Computed values

compound	space group	system	method	result	experiment
Zr2Nb4C3N3	#156	+2.4% equibiaxial strain in (10-10)	PBEsol	density of states within about 0.4 eV of the Fermi energy 0.325 states/eV per atom	-
Nb7MoN8	#25	+2.4% equibiaxial strain in (010)	r2SCAN	lattice constant a 3.030 Å; unit-cell edge length b 11.03 Å; c 5.241 Å; volumetric mass density 8.134 g cm⁻³; average nearest-neighbor distance 2.218 Å; smallest first-neighbour distance of nitrogen 2.202 Å	-
PbZn6S7	#160	-	PBE	reciprocal of the direction-averaged inverse hole effective mass 0.550 m_0	-
Sr3CrN3	P63/m	+3% uniaxial strain along [0001], other dimensions held	PBE	average nearest-neighbor distance 2.154 Å; smallest first-neighbour distance of nitrogen 1.730 Å; longest N–neighbour distance in the first coordination sphere 1.730 Å	-
ordered GaP0.5Sb0.5	#156	+2% equibiaxial strain in (0001), other strain components zero	BLYP	density of states within about 0.2 eV of the Fermi energy 0.079 states/eV per atom; ΔE vs. the undeformed cell 7.538 meV atom⁻¹; average in-plane stress (tensile positive) 2.049 GPa	-
La2MnCoSi2	#115	-	PBEsol	lattice constant a 4.059 Å; c 7.025 Å; volumetric mass density 6.424 g cm⁻³; average nearest-neighbor distance 2.545 Å; smallest first-neighbour distance of silicon 2.319 Å; longest Si–neighbour distance in the first coordination sphere 2.319 Å	-
Bi-I	-	-1% equibiaxial strain in (0001)	r2SCAN	average volume per atom 37 Å3/atom	unstrained Bi (R-3m): volume = 35.38 Å³/atom (diffraction)
CoNi2Cu	#99	-1% equibiaxial strain in (001)	EAM (force field)	ΔE vs. the undeformed cell 1.413 meV atom⁻¹; average in-plane stress (tensile positive) -2.076 GPa	-